Crystal & Space group & System & Theory & Result & measured \\
\hline
ordered Ge1.5Sn1.5N4 & P-6, #174 & - & HSE06@PBE & computed bandgap energy 1.99 eV & - \\
zinc-blende boron monophosphide & F-43m, #216 & -4.5% biaxial strain in the (111) plane, other dimensions held & GGA-PBE & mean electronic dielectric constant ε_∞ 9.206; orientationally averaged refractive index in the long-wavelength limit 3.034; birefringence (n_e − n_o) 0.059 & unstrained BP (F-43m): electronic permittivity 7.8 (300 K), refractive index 2.98 (single crystal, Brewster angle at 778 nm) \\